Formula; Symmetry; System; Functional; Remark; Result; experimental value
ordered RbAu3Sn0.5Ge0.5; R3m; -; PBEsol; doubtful: two programs disagree under PBEsol; index of refraction at 193 nm 1.006; -
MoAs; P63/mmc; -; LDA; -; mean atomic volume 15.6 Å3/atom; -
FeNi2Ga; P4/mmm; pressure: 2.5 GPa; r2SCAN; -; "N(E) within ~0.2 eV of E_F 0.499 states/eV per atom; mean Fermi velocity ⟨v_F⟩ 3.905 10⁵ m/s; electron spin polarization in an energy window around E_F -29.16 %; highest spin moment of any atom 2.958 μ_B"; -
ordered Zr0.5Ti0.5N; C2; -; r2SCAN; -; mean atomic volume 10.9 Å3/atom; -
Rh5Fe; P4/mmm; -; LDA; not the ground state; net magnetic moment μ 0.34 μB/atom; -
PbBiSe2F; P4/nmm; -; HSE06; -; "onset energy of strong light absorption (abs. coeff. 10/μm) 1.558 eV; spectral reflectance at 589 nm 39.04 %; index of refraction at 589 nm 3.685; 589 nm extinction coefficient 1.493; index of refraction at 193 nm 1.499; 193 nm extinction coefficient 2.003"; -
NaPbTiBiO6; F-43m; -; PBEsol; doubtful; m_h* (harmonic average over directions) 1.612 m0; -
Cs4RbCuSb2; R-3m; -1% uniaxial strain parallel to [1-100]; r2SCAN; -; calculated E_g (direct) 1.383 eV; -
Cu3InS6; Cmmm; -; PBEsol; -; formation energy from the elements -0.10 eV/atom; -
Zr5MoSi4; P4/m; -; mBEEF; -; calculated band-gap energy 0.00 eV; -
Ni3Ag; Pmm2; -; HSEsol; -; calculated band-gap energy 0.00 eV; -
GaVSe4; Pnc2; -; LDA; -; N(E) within ~0.4 eV of E_F 0.588 states/eV per atom; -
HfCr6P4; P-6m2; -; HSE06; -; "c33 348.5 GPa; c44 126.7 GPa; Poisson's ratio from the Hill-averaged bulk and shear moduli 0.371; polycrystalline longitudinal elastic wave velocity v_l 6.681 km/s; polycrystalline transverse sound velocity 3.025 km/s; θ_D from the mean sound velocity 443.4 K"; -
Mg3TeSe2; Immm; -; TPSS; -; mean atomic volume 22.7 Å3/atom; -
Cd4SeTeS2; Amm2; -1.6% biaxial strain in the (100) plane; LDA; -; calculated E_g (direct) 0.330 eV; -
NbGeAs; P4/nmm; -; PBEsol; -; "c33 324.4 GPa; c44 74.98 GPa; Poisson's ratio from the Hill-averaged bulk and shear moduli 0.252; polycrystalline longitudinal elastic wave velocity v_l 5.896 km/s; polycrystalline transverse sound velocity 3.396 km/s; θ_D from the mean sound velocity 439.8 K"; -
WPdNi2Ge2; P4mm; -; HSE06; -; calculated band-gap energy 0.00 eV; -
C6H4N2Se; P21/c; pressure: 1.5 GPa; rVV10; -; mean atomic volume 10.9 Å3/atom; C6H4N2Se (P21/c) at ambient pressure: volume 12.63 Å³/atom (291 K, diffraction)
Hf3Ta2WN6; P3m1; +1.5% uniaxial strain parallel to [11-20]; PBEsol; -; "N(E) within ~0.4 eV of E_F 0.332 states/eV per atom; strain energy E_s 3.418 meV/atom; uniaxial stress (tension positive) 6.962 GPa"; -
Mn4C; Pm-3m; -; SevenNet-l3i5 (machine-learned potential); -; bulk modulus B_0 88 GPa; -
HfZrSi2O8; P-42m; -; r2SCAN; -; formation energy from the elements -2.86 eV/atom; -
ordered Sr2InZn3Sn1.5Ge2.5; Fmm2; +1.5% isotropic strain within the (001) plane; r2SCAN; -; "longest Zn–X distance (X = first-shell neighbor) 2.871 angstrom; (001) out-of-plane strain -0.820 %"; -
Ba2NiCuAs2; P-6m2; -; MACE-MPA-0 (machine-learned potential); without LO-TO splitting; highest-frequency Γ mode without LO–TO splitting 173 cm-1; -
KCN5O2; Cc; -0.5% isotropic strain within the (001) plane; HSE06; doubtful; m_h* (harmonic average over directions) 2.837 m0; -
Hf2Ni2GaBi; P-4m2; -; PBEsol; -; formation energy from the elements -0.49 eV/atom; -
Ti3Sn2S3Se7; P3m1; -; r²SCAN+rVV10; -; formation energy from the elements -1.00 eV/atom; -
ordered MnAl2.5Ga0.5; Pbam; -; HSE06; not the ground state; calculated band-gap energy 0.00 eV; -
TaTe2; P63/mmc; -; LDA; -; N(E) within ~0.4 eV of E_F 0.633 states/eV per atom; -
MnFe7B8; Cm; -; PBEsol; -; mean atomic volume 7.8 Å3/atom; -
RbCuMnTe2; I-4m2; -2.4% uniaxial strain parallel to [001]; PBEsol+DMFT; -; "maximum PM-phase persistent d-shell moment 4.763 μ_B; largest instantaneous d-shell moment m_inst 4.788 μ_B"; -
Sr2IrPtO6; P-3m1; -; PBEsol; -; mean atomic volume 13.8 Å3/atom; -
Al3GaO4; C2; -2% biaxial strain in the (001) plane; LDA; -; m_h* (harmonic average over directions) 1.062 m0; -